DFT results

DFT (PBE) gives AlCuCo2 (space group P3m1, trigonal) an average volume per atom of 12.1 Å3/atom.
DFT (PBEsol) gives Ag (space group Cmcm) an average volume per atom of 17.4 Å3/atom. Measurements on Ag (Fm-3m) find a volume of 17.06 Å³/atom (diffraction).
rev-vdW-DF2 predicts that ZrSi4CGe4 (space group R3m) has an average volume per atom of 19.6 Å3/atom.
GFN1-xTB (tight binding) gives Al2Ga2InP5 (space group Imm2, orthorhombic) ((010)-plane biaxial strain: -3.6%) an average volume per atom of 21.6 Å3/atom.
PET-OMat-S (machine-learned potential) gives RhRu5 (space group P-6m2, hexagonal) an average volume per atom of 13.8 Å3/atom.
DFT (PBE) gives Co4HfZrSi4 (space group C2/m) (-0.75% biaxial strain in the (100) plane) an average volume per atom of 13.3 Å3/atom.
PBE+U predicts that MgO (space group Fm-3m) has an average volume per atom of 9.8 Å3/atom. In the lab, it shows a volume of 9.34 Å³/atom (diffraction).
DFT (PBE) gives MoCrC2 (space group R-3m, rhombohedral) an average volume per atom of 9.6 Å3/atom.
DFT (PBE) gives TaBiPb2O6 (space group Fm-3m, cubic) an average volume per atom of 15.9 Å3/atom.
DFT (PBEsol) predicts that GaAl3As4 (space group Amm2) has an average volume per atom of 22.9 Å3/atom.
PET-OMAD-S (machine-learned potential) predicts that La2ReO5 (space group I4/m) (-1.5% uniaxial strain along [110]) has an average volume per atom of 15.2 Å3/atom.
MACE-MPA-0 (machine-learned potential) predicts that Cd6SSe4Te (space group P3m1, trigonal) has an average volume per atom of 30.7 Å3/atom.
PBE+D3(BJ) predicts that WVS4 (space group P-6m2, hexagonal) has an average volume per atom of 16.9 Å3/atom.
DFT (PBEsol) gives ThSi (space group P6_3/mmc, hexagonal) (ε_[0001] = -1.5%, uniaxial) an average volume per atom of 32.2 Å3/atom. As measured, unstrained ThSi (Pnma) has a volume of 24.08 Å³/atom (diffraction).
MACE-MPA-0 (machine-learned potential) predicts that Ni2PdCoSi8 (space group Cm, monoclinic) ((001)-plane biaxial strain: -0.8%) has an average volume per atom of 13.9 Å3/atom.
DFT (PBE) predicts that Ni3Y3Sb4 (space group I-43d, cubic) has an average volume per atom of 21.4 Å3/atom.
DFT-LDA gives HfZrS2Se2 (space group Pm) an average volume per atom of 21.9 Å3/atom.
DFT-LDA predicts that ZnMg2O3 (space group P-3m1, trigonal) has an average volume per atom of 9.1 Å3/atom.
DFT (PBE) gives K2NaGaP2 (space group Ibam) (-3% uniaxial strain along [010]) an average volume per atom of 25.8 Å3/atom. When unstrained K2NaGaP2 (Ibam) is measured, the volume is 25.56 Å³/atom (diffraction).
Stillinger-Weber (force field) predicts that CdZnS2 (space group P3m1) (-1.2% biaxial strain in the (10-10) plane) has an average volume per atom of 21.8 Å3/atom.
DFT (r2SCAN) predicts that Al2NP (space group P3m1, trigonal) ((0001)-plane biaxial strain: -1.5%) has an average volume per atom of 14.6 Å3/atom.
DFT-LDA gives CoAl2O4 (space group Fd-3m) (-2.4% uniaxial strain along [110]) an average volume per atom of 9.1 Å3/atom.
DFT (PBEsol) gives LiCl (space group P6_3mc, hexagonal) an average volume per atom of 20.1 Å3/atom. Experimentally, LiCl (Fm-3m) has a volume of 17.00 Å³/atom (diffraction).
CHGNet 0.3.0 (machine-learned potential) gives Al7GaN8 (space group Cm, monoclinic) (external pressure of 2.5 GPa) an average volume per atom of 10.6 Å3/atom.
DFT (PBE) gives rhodochrosite (MnCO3) (space group R-3c) an average volume per atom of 10.5 Å3/atom. When it is measured, the volume is 10.29 Å³/atom (295 K, diffraction).
r2SCAN+rVV10 gives 2H-PbI2 (space group P-3m1, trigonal) an average volume per atom of 42.6 Å3/atom. Measurements on PbI2 (P-3m1) find a volume of 41.79 Å³/atom (diffraction).
PET-OMat-S (machine-learned potential) gives stishovite (SiO2) (space group P4_2/mnm, tetragonal) (ε_[100] = +3%, uniaxial) an average volume per atom of 8.2 Å3/atom. Experiment gives unstrained SiO2 (P42/mnm) a volume of 7.77 Å³/atom (diffraction).
PET-OMat-S (machine-learned potential) gives NiCuAl (space group I4mm) (+1% biaxial strain in the (100) plane) an average volume per atom of 12.1 Å3/atom.
GFN1-xTB (tight binding) gives SnTi2ZrS8 (space group C2/m, monoclinic) (ε_[100] = +3%, uniaxial) (remark: doubtful: it relaxed to a cell whose proportions differ from the given one's by over 8%) an average volume per atom of 18.2 Å3/atom.
DFT (PBE) gives ZnHgCdSe3 (space group Imm2, orthorhombic) (ε_[100] = -0.75%, uniaxial) an average volume per atom of 28.1 Å3/atom.
MACE-MPA-0 (machine-learned potential) predicts that NiCo4Si10 (space group Immm, orthorhombic) ((001)-plane biaxial strain: -1.6%) has an average volume per atom of 12.8 Å3/atom.
DFT (PBE) predicts that SnSi3C4 (space group P3m1, trigonal) has an average volume per atom of 11.9 Å3/atom.